DFT results

| compound | symmetry | case | experiment | method | remark | result |
|---|---|---|---|---|---|---|
| Cr3Ir | Pm-3n | - | - | rVV10 | - | spin moment at the Cr site 0.91 Bohr magnetons |
| Mn7SiO12 | I41/acd | - | volume 10.19 Å³/atom (diffraction) | HSEsol | - | mean atomic volume 10.1 A^3/atom |
| CsLiSO4 | Pnma | - | a = 8.809, b = 5.449, c = 9.444 Å (diffraction, on the paper's own axes) | r2SCAN0 | - | cell parameter a 8.627 angstrom; b 5.427 angstrom; unit-cell edge length c 9.506 angstrom |
| fluorite CdF2 | Fm-3m | - | bulk modulus 100.56 GPa (fluorite, 295 K, isothermal, ultrasonic pulse) | revPBE | - | bulk modulus B 82 GPa |
| A15 Mo3Ga | Pm-3n | - | a = 4.945 Å (A15) | r2SCAN meta-GGA | - | cell parameter a 4.939 angstrom |
| Na2MoO4 | Fd-3m | - | - | r2SCAN+D3 | - | optical permittivity ε_opt 2.83 |
| orthorhombic Ag2SO4 | - | - | volume 13.40 Å³/atom (diffraction) | DFT (PBEsol) | - | mean atomic volume 13.6 A^3/atom |
| A15 V3Ge | - | - | C11 297 GPa, C12 104.2 GPa (single crystal, 300 K, ultrasonic pulse technique) | r2SCAN meta-GGA | - | G (polycrystalline average) 65.6 GPa; E_iso 177 GPa; ν (polycrystalline) 0.350; elastic tensor component C11 294 GPa; elastic tensor component C12 149 GPa; elastic tensor component C13 149 GPa |
| lorándite TlAsS2 | - | - | - | optB86b-vdW | - | E_form -0.29 eV atom⁻¹ |
| UAs2 | P4/nmm | - | formation enthalpy -251 kJ/mol (298 K) | r2SCAN+D3 | - | E_form -0.88 eV atom⁻¹ |
| K | Im-3m | - | a = 5.225 Å (bcc, 0 K) | revPBE | - | cell parameter a 5.419 angstrom |
| A15 V3Sn | - | - | formation enthalpy -66.9 kJ/mol (cubic, 298 K) | r2SCAN, corrected for spin-orbit coupling | - | E_form -0.15 eV atom⁻¹ |
| La10OSe14 | I4_1/acd | - | - | RPBE | - | E_form -2.06 eV atom⁻¹ |
| FeSO4 | Pnma | - | volume 11.81 Å³/atom (293 K, diffraction) | vdW-DF2 | - | mean atomic volume 12.7 A^3/atom |
| In4Te3 | Pnnm | - | band gap 0.48 eV (In4Se3 type, orthorhombic, direct) | B3LYP | it relaxed far from the starting structure | calculated bandgap energy 1.12 eV |
| tetragonal Na3PS4 | - | - | - | vdW-DF-cx | - | E_form -0.94 eV atom⁻¹ |
| cubic perovskite CsCaCl3 | Pm-3m | - | a = 5.399 Å (cubic perovskite, 260 K, neutron powder diffraction) | HSEsol | - | cell parameter a 5.357 angstrom |
| cubic NaClO3 | - | - | C44 11.7 GPa (at 298 K, by ultrasonic pulse superposition, on a single crystal) | DFT-LDA | - | elastic tensor component C33 70.4 GPa; elastic tensor component C44 14.6 GPa; elastic tensor component C66 14.6 GPa |
| pyrite-type MnTe2 | - | - | - | r2SCAN0 | - | calculated bandgap energy 1.76 eV |
| cubic SrF2 | Fm-3m | - | a = 5.8 Å (cubic, 300 K) | MS2 | - | cell parameter a 5.790 angstrom |
| RbY(TeO3)2 | Pnma | on the r2SCAN structure | - | r2SCANh | - | calculated direct band gap 4.19 eV |
| zircon-type TbPO4 | - | - | - | r2SCAN+D3 | - | G (polycrystalline average) 65.4 GPa; E_iso 172 GPa; ν (polycrystalline) 0.319; elastic tensor component C11 300 GPa; elastic tensor component C12 32.0 GPa; elastic tensor component C13 104 GPa |
| LiSrAl3N4 | P-1 | - | - | LAK | - | mean atomic volume 11.6 A^3/atom |
| rock-salt RbBr | Fm-3m | - | band gap 7.4 eV (rocksalt) | B3LYP | - | calculated bandgap energy 5.56 eV |
| LaPO4 | P21/c | - | volume 12.74 Å³/atom (diffraction) | PBEsol, at 300 K with vibrations, on the crystal relaxed again in that | - | mean atomic volume 12.8 A^3/atom |
| chalcopyrite CdSnAs2 | I-42d | - | - | AM05 | - | bulk modulus B 52 GPa |
| TlAsSe2 | P2_1/c | - | - | HSE06+D3 | - | E_form -0.25 eV atom⁻¹ |
| monazite SmPO4 | - | - | - | r2SCAN+D3 | of the electrons alone, at long wavelengths | n 1.82; double refraction 0.0660 |
| cementite (Fe3C) | Pnma | - | formation enthalpy 0.065 eV/atom (298 K) | DFT (PBEsol) | - | E_form -0.01 eV atom⁻¹ |
| BaTe4O9 | C2/c | - | - | revPBE+D3 | - | E_form -1.33 eV atom⁻¹ |
| WB4 | P6_3/mmc | - | - | r2SCAN meta-GGA | - | E_form -0.24 eV atom⁻¹ |
| xenotime-type LuPO4 | - | - | C33 382 GPa (Brillouin scattering), C44 84.6 GPa (Brillouin scattering), C66 21.7 GPa (Brillouin scattering) | AM05 | - | elastic tensor component C33 377 GPa; elastic tensor component C44 79.7 GPa; elastic tensor component C66 23.0 GPa |